* HgBe3Se3Te in P3m1: HSE06 hybrid DFT heat of formation -0.54 eV atom⁻¹
* Rb2SnMg2Te4 in C2/m: HSEsol volume 35.2 Å³/atom
* CdMgSTe in Pmm2, under biaxial strain of -3% in the (001) plane: DFT (PBEsol) calculated energy gap 0.87 eV
* indium tin sulfide In2SnS in I-42d, under biaxial strain of -0.75% in the (001) plane: DFT (PBEsol) calculated energy gap 0.00 eV
* GaAl4BAs6 in Cm: r2SCAN meta-GGA (remark: doubtful) ⟨ε_∞⟩ 9.423, directionally averaged long-wavelength refractive index 3.070
* ordered AgI0.75Cl0.25 in Pm-3m: GFN1-xTB (tight binding) (remark: doubtful: the cell and its end members may not have kept one structure) mixing energy relative to AgCl and AgI in the Fm-3m structure -16.08 meV atom⁻¹
* C2FeN2S2 in C2/m: r2SCAN+rVV10+SOC (remark: not the ground state) maximum atom-resolved spin moment 3.526 Bohr magnetons, largest absolute orbital contribution to an atom's magnetic moment 0.026 Bohr magnetons [measured: ordered moment 4.95 μB (for Fe, 10 K, neutron powder diffraction)]
* ordered CdS0.4Se0.6 in I-4m2: DFT-LDA volume 26.2 Å³/atom
* AlB2Mn2 MAB phase: LAK (remark: doubtful: it includes the strain energy of another functional's geometry) heat of formation -0.12 eV atom⁻¹
* cesium fluoride CsF2 in I4/mmm, [110]–[001] shear strain: +3.6%: PET-OMAD-S (machine-learned potential) strain energy per atom 0.887 meV atom⁻¹, shear stress τ 0.371 GPa
* F2OSc2Se in R-3m, lattice parameters set to Lu2OSeF2 values: r2SCAN meta-GGA (remark: without LO-TO splitting) maximum zone-center phonon frequency (no LO-TO splitting) 607 cm⁻¹
* B2NP in P-4m2, under biaxial strain of +2.4% in the (001) plane: DFT (PBEsol) (remark: without LO-TO splitting) maximum zone-center phonon frequency (no LO-TO splitting) 884 cm⁻¹
* CdHg4Se4Te in Imm2: r2SCAN meta-GGA lowest zone-center optical phonon frequency (negative if imaginary) 14.35 cm⁻¹
* Rb3AgI4 in Cmmm: SCAN (remark: doubtful: it includes the strain energy of another functional's geometry) heat of formation -1.39 eV atom⁻¹
* C2Nb3P2Ta in P3m1: HSE06 hybrid DFT volume 13.4 Å³/atom
* Zr2NbMo5 intermetallic in C2/m: MACE-MPA-0 (machine-learned potential) G_Hill 65.75 GPa, VRH-averaged elastic modulus E 178.1 GPa, isotropic Poisson ratio (VRH) 0.355, v_L (polycrystal) 5.693 km/s, isotropic aggregate V_S 2.701 km/s, Debye characteristic temperature from elastic data 349.2 K
* PtAg5 intermetallic in P-6m2: HSE12s calculated energy gap 0.00 eV
* strontium aluminum niobium oxide Sr2AlNbO6 in Fm-3m, under biaxial strain of -1% in the (110) plane: MACE-MPA-0 (machine-learned potential) volume 12.0 Å³/atom
* Mo2TeSe3 in C2/m: r2SCAN+rVV10 volume 22.0 Å³/atom
* Cu3RhAl4 intermetallic in Im-3m: HISS volume 13.0 Å³/atom
* TaNbWMn in Imm2: DFT (PBEsol) near-Fermi-level density of states (DOS, window half-width ≈ 0.4 eV) 0.629 states/eV per atom, highest Γ-point phonon frequency of the simulation cell 241.3 cm⁻¹
* ordered Cs0.2Na0.8H in C2/m: r2SCAN meta-GGA m_e* 0.79 m_0
* ClCs4I4Tl in I4: r2SCAN meta-GGA lowest zone-center optical phonon frequency (negative if imaginary) 22.91 cm⁻¹
* TaNb5C3 in Cm: AM05 (remark: doubtful: it includes the strain energy of another functional's geometry) mixing energy relative to Nb2C and Ta2C in the P-31m structure -1.167 meV atom⁻¹